Calculated properties

intermetallic Sc2Fe3Co in R-3m
functional: r2SCAN meta-GGA
bulk modulus B0: 127 GPa

intermetallic NiAl7 in Fm-3m
functional: r2SCAN meta-GGA
bulk modulus B0: 108 GPa

intermetallic RuIr3 in R-3m
functional: r2SCAN meta-GGA
bulk modulus B0: 370 GPa
experiment: Ir0.75Ru0.25 (alloy, Fm-3m): bulk modulus 332 GPa (X-ray diffraction in a diamond anvil cell)

Al4LiFrSb2Te4 in P1
functional: r2SCAN+D4
bulk modulus B0: 36 GPa